PET-OMat-S (machine-learned potential) run on BiSb3O4Br4, sheet (remark: doubtful: the cell and its end members may not have kept one structure) finished: mixing enthalpy ΔH_mix with respect to BiOBr and SbOBr in the same 2D structure = -6.839 meV atom⁻¹
PBE+D3(BJ) run on Al4In2PAs5 (space group Pm) (remark: doubtful: it includes the strain energy of another functional's geometry) finished: ΔHf = -0.34 eV atom⁻¹
DFT (PBEsol) run on Cd3Zn2S3Se2 (11-20) surface (space group R3m), 8.1 Å film finished: E_surf = 0.36 J/m²
DFT (PBE) run on β-silicon nitride (0001) surface, 7.3 Å film finished: calculated smallest direct gap = 1.959 eV; vs experiment: bulk Si3N4 (Fd-3m): band gap 5.05 eV
DFT (PBE) run on baddeleyite-type titanium dioxide (001) surface (space group P21/c), 9.9 Å film finished: calculated electronic band gap = 2.78 eV; vs experiment: bulk TiO2 (anatase, I41/amd): band gap 3.2 eV
MACE-MPA-0 (machine-learned potential) run on ZrSiC2 (space group P3m1) finished: ΔHf = 0.11 eV atom⁻¹
DFT (LDA) run on In (space group Fm-3m), Ga substituting for In, 1 in 27 finished: unit cell dimension a = 4.600 Å, average of the 12 shortest interatomic distances from the doping site = 3.209 Å, volume change per atom = -1.018 %
PET-MAD-S 1.6 (machine-learned potential) run on HfZrTiN3 (space group P3m1) finished: Hill shear modulus = 140.4 GPa, Hill-averaged Young's modulus = 347.4 GPa, single-crystal elastic constant C11 = 390.5 GPa, single-crystal elastic constant C12 = 111.0 GPa, single-crystal elastic constant C13 = 153.4 GPa, single-crystal elastic constant C33 = 370.9 GPa
DFT (PBE) run on HgZnS2 (space group P3m1), Al substituting for Hg (site 2 of 3), 1 in 9 finished: unit cell dimension a = 4.022 Å, lattice parameter c = 19.99 Å, average of the 4 shortest interatomic distances from the doping site = 2.290 Å, volume change per atom = -0.559 %
PET-OMat-S (machine-learned potential) run on CoNiRu (space group Imm2) finished: atomic volume = 11.6 Å^3/atom
DFT (PBEsol) run on ScGaAs2 (space group P3m1) finished: atomic volume = 25.4 Å^3/atom
DFT (PBE) run on chalcopyrite CuGaSe2 (space group I-42d), (110) surface, 6.0 Å film finished: electron affinity χ = 4.53 eV; vs experiment: CuGaSe2 (I-42d): electron affinity 4 eV
DFT (PBE) run on Si5C3Ge2 (space group Cm) finished: electronic density of states near the Fermi level (within about 0.4 eV) = 0.217 states/eV per atom
DFT (PBEsol) run on B2NP (space group R3m) finished: unit cell dimension a = 2.893 Å, lattice parameter c = 14.42 Å
PET-MAD-S 1.6 (machine-learned potential) run on TaNbCN (010) surface (space group Cm), 4.5 Å film finished: E_surf = 3.31 J/m²
optB88-vdW run on Ti2HfCN2 (space group Imm2) finished: electronic density of states near the Fermi level (within about 0.2 eV) = 0.371 states/eV per atom
HSEsol run on BiSbSTe2, 2D form finished: calculated electronic band gap = 1.19 eV
WC run on GaPO4 (space group I-4), (100) surface, 9.9 Å film finished: electron affinity χ = 5.20 eV
PBE0@PBE run on GeSiO4 (space group P21/c), (001) surface, 9.3 Å film finished: calculated electronic band gap = 5.27 eV
DFT (PBEsol) run on MgCdS2O8 (space group Amm2) finished: ΔHf = -1.73 eV atom⁻¹
DFT (PBE) run on SrCaSTe (11-20) surface (space group R3m), 4.4 Å film finished: E_surf = 0.48 J/m²
DFT (PBEsol) run on MgZnSiO4 (space group Imma) finished: atomic volume = 9.6 Å^3/atom
rev-vdW-DF2 run on Pt4S4Se3Te (space group P1), neutral Se_Pt (next to 4 S and 2 Se), 24-atom cell, from the pure elements finished: defect formation enthalpy ΔHf = 1.75 eV
DFT (LDA) run on NbRu2Al (110) surface (space group P4/mmm), 6.5 Å film finished: calculated electronic band gap = 0.00 eV
revTPSS run on Yb2SO (space group P4/mmm) finished: E_mix (ref. YbO and YbS, both Fm-3m) = 357.2 meV atom⁻¹
DFT (PBE) run on Hg2SSe (010) surface (space group Cm), 6.4 Å film finished: ionization energy = 5.60 eV
DFT (PBE) run on Al3Sb2P (100) surface (space group I-4m2), 8.5 Å film finished: mean distance to the closest neighbouring atom = 2.523 Å, z_max − z_min of the slab's atomic positions = 7.031 Å, minimum interatomic distance = 2.356 Å
HSE06@PBE run on CaHfO2F2 (11-20) surface (space group R3m), 3.7 Å film finished: electron affinity χ = 1.22 eV
DFT (LDA) run on Sb2SSeTe (space group R3m), 2D form, 3 layers (remark: doubtful) finished: electron affinity χ = 4.89 eV
optB86b-vdW run on WGeSi (space group I4mm), (100) surface, 4.9 Å film finished: calculated electronic band gap = 0.00 eV
PBE+D3(BJ) run on 3R-MoS2 (space group R3m), sheet, 4 layers finished: electron effective mass = 0.76 m_e
PW91 run on CsKTe3 (110) surface (space group Cmc21), 20.8 Å film (remark: doubtful: it includes the strain energy of another functional's geometry) finished: E_surf = 0.17 J/m²